DFT (PBE) predicts that La₂SSe₂ in P6̄m2, #187 (-2.4% isotropic strain within the (101̄0) plane) has a lattice parameter c of 9.211 Å, a mass density of 4.533 g/cm^3, an average nearest-neighbor distance of 2.887 Å, a min. S–1NN distance of 2.675 Å, a distance from sulfur to the furthest atom in its first coordination sphere of 2.684 Å and a lattice strain Δd/d_0 of the (101̄0) planes of 2.466 %. PBE+D3(BJ) predicts that CuI₂ in P4/mmm, #123 (remark: doubtful) has a lattice parameter c of 4.170 Å. DFT (PBE) gives KSn₄P₃O₁₂ in R3c, #161 (+2.4% isotropic strain within the (0001) plane) (remark: doubtful: the cells may differ in a second way, such as a distortion that only some of them made, so their differences needn't come from the stated change) a lattice parameter c of 24.80 Å, a mass density of 3.468 g/cm^3, an average nearest-neighbor distance of 1.743 Å, a min. O–1NN distance of 1.556 Å, a distance from oxygen to the furthest atom in its first coordination sphere of 1.558 Å and a lattice strain Δd/d_0 of the (0001) planes of -1.601 %. In experiments on unstrained KSn4P3O12 (R3c), the density is 3.999 g/cm³ (X-ray density, X-ray diffraction). In experiments on unstrained KSn4P3O12 (R3c), a = 9.734, c = 24.475 Å (293 K, diffraction). DFT (PBEsol) gives AuBSi in P6₃/mmc, #194 (remark: doubtful) a lattice parameter c of 7.941 Å. DFT (PBEsol) gives La₂ScAlO₆ in I4/m, #87 (-1% uniaxial deformation along [100]) a lattice parameter c of 7.871 Å, a mass density of 6.277 g/cm^3, an average nearest-neighbor distance of 2.028 Å, a min. Al–1NN distance of 1.890 Å, a distance from aluminum to the furthest atom in its first coordination sphere of 1.912 Å and a mean strain normal to the load axis of 0.252 %. DFT-LDA predicts that ordered Ge₀.₅Si₂.₅N₄ in I4̄, #82 (-1.5% uniaxial deformation along [110]) has a lattice parameter c of 6.575 Å, a mass density of 3.990 g/cm^3, an average nearest-neighbor distance of 1.736 Å, a min. Ge–1NN distance of 1.818 Å, a distance from germanium to the furthest atom in its first coordination sphere of 1.822 Å and a mean strain normal to the load axis of 0.403 %. DFT (PBEsol) predicts that ordered Mg₀.₅Zn₀.₅O in I4₁/amd, #141 (+1% uniaxial deformation along [100]) has a lattice parameter c of 8.485 Å, a mass density of 5.270 g/cm^3, an average nearest-neighbor distance of 2.096 Å, a min. Zn–1NN distance of 2.113 Å, a distance from zinc to the furthest atom in its first coordination sphere of 2.153 Å and a mean strain normal to the load axis of -0.304 %. DFT (PBE) predicts that hcp Zr (+3% isotropic strain within the (101̄0) plane) has a lattice parameter c of 5.327 Å, a mass density of 6.269 g/cm^3, an average nearest-neighbor distance of 3.193 Å, a min. Zr–1NN distance of 3.193 Å, a distance from zirconium to the furthest atom in its first coordination sphere of 3.330 Å and a lattice strain Δd/d_0 of the (101̄0) planes of -2.699 %. As measured, unstrained Zr (P63/mmc) has a density of 6.44 g/cm³ (298 K). As measured, unstrained Zr (α, P63/mmc) has a = 3.23, c = 5.14 Å. DFT (PBEsol) gives LiBe₂BO₃F₂ in R32, #155 (remark: doubtful) a lattice parameter c of 14.96 Å. DFT (PBEsol) gives AuCdSn₂ in P3̄m1, #164 (-3% isotropic strain within the (101̄0) plane) a lattice parameter c of 5.440 Å, a mass density of 9.474 g/cm^3, an average nearest-neighbor distance of 2.780 Å, a min. Sn–1NN distance of 2.839 Å, a distance from tin to the furthest atom in its first coordination sphere of 3.066 Å and a lattice strain Δd/d_0 of the (101̄0) planes of 4.040 %. DFT (PBE) gives Bi2VAsO8 in I-4 (+0.8% biaxial strain in the (110) plane) a lattice parameter c of 11.90 Å, a mass density of 7.023 g/cm^3, an average nearest-neighbor distance of 1.854 Å, a min. V–1NN distance of 1.740 Å, a distance from vanadium to the furthest atom in its first coordination sphere of 1.752 Å and a lattice strain Δd/d_0 of the (110) planes of -0.717 %. DFT (PBEsol) predicts that SrCa₂F₆ in I4/mmm, #139 (+3% uniaxial deformation along [100]) has a lattice parameter c of 16.62 Å, a mass density of 3.623 g/cm^3, an average nearest-neighbor distance of 2.375 Å, a min. Ca–1NN distance of 2.347 Å, a distance from calcium to the furthest atom in its first coordination sphere of 2.417 Å and a mean strain normal to the load axis of -0.881 %. DFT (PBEsol) gives CuAlGeSe₄ in I4̄, #82 (-2% isotropic strain within the (100) plane) a lattice parameter c of 10.44 Å, a mass density of 5.108 g/cm^3, an average nearest-neighbor distance of 2.395 Å, a min. Ge–1NN distance of 2.390 Å, a distance from germanium to the furthest atom in its first coordination sphere of 2.396 Å and a lattice strain Δd/d_0 of the (100) planes of 1.979 %. In experiments on unstrained CuAlGeSe4 (I-4), a = 5.565, c = 10.682 Å (295 K, powder X-ray diffraction). In experiments on unstrained CuAlGeSe4 (tetragonal), the density is 4.75 g/cm³. DFT (PBEsol) predicts that Ba2FeNbO6 in P4/mmm (+1% uniaxial strain along [100]) (remark: not the ground state) has a lattice parameter c of 8.169 Å, a mass density of 6.593 g/cm^3, an average nearest-neighbor distance of 2.133 Å, a min. Nb–1NN distance of 1.958 Å, a distance from niobium to the furthest atom in its first coordination sphere of 2.013 Å and a mean strain normal to the load axis of -0.303 %. DFT (PBE) gives Sr₂HfZrO₆ in I4/m, #87 (-3% isotropic strain within the (110) plane) a lattice parameter c of 8.121 Å, a mass density of 6.658 g/cm^3, an average nearest-neighbor distance of 2.158 Å, a min. Zr–1NN distance of 2.034 Å, a distance from zirconium to the furthest atom in its first coordination sphere of 2.143 Å and a lattice strain Δd/d_0 of the (110) planes of 1.860 %. DFT (PBEsol) gives Ba₂ZrSnO₆ in P4/mmm, #123 (+3% isotropic strain within the (100) plane) a lattice parameter c of 8.527 Å, a mass density of 6.397 g/cm^3, an average nearest-neighbor distance of 2.263 Å, a min. O–1NN distance of 2.055 Å, a distance from oxygen to the furthest atom in its first coordination sphere of 2.150 Å and a lattice strain Δd/d_0 of the (100) planes of -1.528 %. DFT-LDA predicts that ordered In₁.₅Al₀.₅O₃ in R3, #146 (-1% isotropic strain within the (101̄0) plane) has a lattice parameter c of 13.79 Å, a mass density of 6.968 g/cm^3, an average nearest-neighbor distance of 1.969 Å, a min. O–1NN distance of 1.886 Å, a distance from oxygen to the furthest atom in its first coordination sphere of 2.262 Å and a lattice strain Δd/d_0 of the (101̄0) planes of 0.876 %. DFT (PBE) predicts that Ti₂TaNi₂Al₁₁ in P4mm, #99 (+1% isotropic strain within the (100) plane) has a lattice parameter c of 16.03 Å, a mass density of 4.695 g/cm^3, an average nearest-neighbor distance of 2.706 Å, a min. Ni–1NN distance of 2.572 Å, a distance from nickel to the furthest atom in its first coordination sphere of 2.929 Å and a lattice strain Δd/d_0 of the (100) planes of -0.735 %. DFT-LDA gives Ag₆Cr₂O₈BrCl in P4mm, #99 (-3% uniaxial deformation along [100]) a lattice parameter c of 5.278 Å, a mass density of 6.201 g/cm^3, an average nearest-neighbor distance of 1.977 Å, a min. Br–1NN distance of 2.529 Å, a distance from bromine to the furthest atom in its first coordination sphere of 2.748 Å and a mean strain normal to the load axis of 1.387 %. DFT (PBE) predicts that Cd₃STe₂ in I4̄m2, #119 (+1% isotropic strain within the (100) plane) has a lattice parameter c of 19.15 Å, a mass density of 5.295 g/cm^3, an average nearest-neighbor distance of 2.735 Å, a min. S–1NN distance of 2.628 Å, a distance from sulfur to the furthest atom in its first coordination sphere of 2.642 Å and a lattice strain Δd/d_0 of the (100) planes of -0.848 %. PBE+D3(BJ) gives ZrSSe in P6̄m2, #187 (remark: doubtful) a lattice parameter c of 12.20 Å. DFT (PBEsol) gives Cd5S2Se2Te in I-4m2 (+1.5% biaxial strain in the (100) plane) a lattice parameter c of 30.64 Å, a mass density of 5.342 g/cm^3, an average nearest-neighbor distance of 2.611 Å, a min. S–1NN distance of 2.559 Å, a distance from sulfur to the furthest atom in its first coordination sphere of 2.576 Å and a lattice strain Δd/d_0 of the (100) planes of -1.431 %. DFT (PBEsol) predicts that PdNiGeSi in P4mm (+0.8% biaxial strain in the (100) plane) has a lattice parameter c of 4.969 Å, a mass density of 8.204 g/cm^3, an average nearest-neighbor distance of 2.376 Å, a min. Ge–1NN distance of 2.369 Å, a distance from germanium to the furthest atom in its first coordination sphere of 2.811 Å and a lattice strain Δd/d_0 of the (100) planes of -1.491 %. r2SCAN meta-GGA predicts that Rb₂HgF₄ in I4/mmm, #139 (pressure: 2 GPa) (remark: doubtful) has a lattice parameter c of 13.62 Å, a min. Hg–1NN distance of 2.255 Å and a distance from mercury to the furthest atom in its first coordination sphere of 2.258 Å. Experiment gives Rb2HgF4 (I4/mmm) at ambient pressure c = 13.757 Å (single crystal, single-crystal diffraction). PBE+D3(BJ) predicts that AlPS₄ in P4̄2c, #112 (+1.6% isotropic strain within the (001) plane) (remark: doubtful) has a lattice parameter c of 8.471 Å. DFT (PBEsol) gives ilmenite-type ZnTiO₃ in R3̄, #148 (-2.4% isotropic strain within the (112̄0) plane) a lattice parameter c of 13.50 Å, a mass density of 5.378 g/cm^3, an average nearest-neighbor distance of 1.887 Å, a min. Ti–1NN distance of 1.852 Å, a distance from titanium to the furthest atom in its first coordination sphere of 2.072 Å and a lattice strain Δd/d_0 of the (112̄0) planes of 2.134 %. Experimentally, unstrained ZnTiO3 (R-3) has a = 5.078, c = 13.924 Å (single crystal, single-crystal X-ray diffraction). Experimentally, unstrained ZnTiO3 (R-3) has a density of 5.16 g/cm³. DFT (PBEsol) gives CoNiSi₄ in R3̄m, #166 (-0.5% uniaxial deformation along [11̄00]) a lattice parameter c of 37.08 Å, a mass density of 5.036 g/cm^3, an average nearest-neighbor distance of 2.278 Å, a min. Ni–1NN distance of 2.295 Å, a distance from nickel to the furthest atom in its first coordination sphere of 2.391 Å and a mean strain normal to the load axis of 0.152 %. DFT (PBEsol) gives Li₈HfO₆ in R3̄, #148 (+2.4% isotropic strain within the (112̄0) plane) a lattice parameter c of 15.72 Å, a mass density of 4.041 g/cm^3, an average nearest-neighbor distance of 1.940 Å, a min. O–1NN distance of 1.863 Å, a distance from oxygen to the furthest atom in its first coordination sphere of 2.492 Å and a lattice strain Δd/d_0 of the (112̄0) planes of -1.485 %. DFT (PBE) gives NaLiTaNbO₆ in R3, #146 (+0.5% uniaxial deformation along [11̄00]) a lattice parameter c of 13.92 Å, a mass density of 5.666 g/cm^3, an average nearest-neighbor distance of 1.982 Å, a min. O–1NN distance of 1.898 Å, a distance from oxygen to the furthest atom in its first coordination sphere of 2.333 Å and a mean strain normal to the load axis of -0.111 %. DFT (PBEsol) gives Ti₅Al₂C₃ MAX phase (-1% isotropic strain within the (101̄0) plane) a lattice parameter c of 47.73 Å, a mass density of 4.304 g/cm^3, an average nearest-neighbor distance of 2.228 Å, a min. C–1NN distance of 2.048 Å, a distance from carbon to the furthest atom in its first coordination sphere of 2.177 Å and a lattice strain Δd/d_0 of the (101̄0) planes of 0.440 %. Measurements on unstrained Ti5Al2C3 (R-3m) find a = 3.064, c = 48.23 Å (powder, X-ray diffraction). DFT (PBEsol) predicts that ilmenite CdSnO₃ (+3% isotropic strain within the (112̄0) plane) has a lattice parameter c of 15.44 Å, a mass density of 6.876 g/cm^3, an average nearest-neighbor distance of 2.103 Å, a min. Cd–1NN distance of 2.232 Å, a distance from cadmium to the furthest atom in its first coordination sphere of 2.554 Å and a lattice strain Δd/d_0 of the (112̄0) planes of -2.701 %. As measured, unstrained CdSnO3 (R-3) has a = 5.453, c = 14.96 Å. As measured, unstrained CdSnO3 (perovskite type, Pnma) has a density of 7.615 g/cm³ (X-ray cell volume). DFT (PBE) gives SrCaMn₂Bi₄ in P4mm, #99 (+2.4% uniaxial deformation along [100]) (remark: not the ground state) a lattice parameter c of 10.85 Å, a mass density of 7.659 g/cm^3, an average nearest-neighbor distance of 3.101 Å, a min. Mn–1NN distance of 2.830 Å, a distance from manganese to the furthest atom in its first coordination sphere of 2.854 Å and a mean strain normal to the load axis of -0.867 %.